* NbSi4C3Ge2 [P3m1]: rVV10 atomic volume 14.7 Å³ per atom
* Ti2MoPtSi4 [Pm], pressurized to 8 GPa: PBEsol atomic volume 14.0 Å³ per atom
* Fe [I4/mmm], uniaxial strain ∥ [001]: +1.2%: EAM (force field) atomic volume 11.7 Å³ per atom [experiment: unstrained Fe (Im-3m): volume 11.70 Å³/atom (8 K, diffraction)]
* ordered NiSn0.75Si0.25 [Pm], under biaxial strain of -1.5% in the (010) plane: r2SCAN atomic volume 15.4 Å³ per atom
* MoAl2 [I41/amd], at 4 GPa: PBE atomic volume 14.8 Å³ per atom
* ordered AuGaS0.75Se1.25 [P3m1]: PBE+D3(BJ) atomic volume 24.5 Å³ per atom
* K2ZrWO6 [P4/mmm]: PBEsol atomic volume 13.2 Å³ per atom
* Pd2NiPtGe4 [Pm], under biaxial strain of -0.8% in the (001) plane: SevenNet-0 (machine-learned potential) atomic volume 15.8 Å³ per atom